{"compound": "ordered Ga0.2Al0.8P0.2As0.8", "space_group": "Imm2, no. 44", "method": "MACE-MPA-0 (machine-learned potential)", "formation energy [eV per atom]": -0.48}
{"compound": "TaB", "space_group": "Fm-3m, no. 225", "lab value": "TaB (Cmcm): volume 11.21 Å³/atom (diffraction)", "method": "AM05", "volume [Å³ per atom]": 11.8}
{"compound": "ordered Mg0.5Zn0.5Se0.75Te0.25", "space_group": "C2, no. 5", "method": "PBEsol", "formation energy [eV per atom]": -0.84}
{"compound": "Ru2CoNiAl4", "space_group": "P4/mmm", "method": "MACE-MPA-0 (machine-learned potential)", "elastic constant C44 [GPa]": 108.4, "Poisson's ratio (Hill average)": 0.250, "longitudinal speed of sound in a polycrystal [km/s]": 6.830, "transverse speed of sound in a polycrystal [km/s]": 3.944, "elastic Debye temperature [K]": 557.2}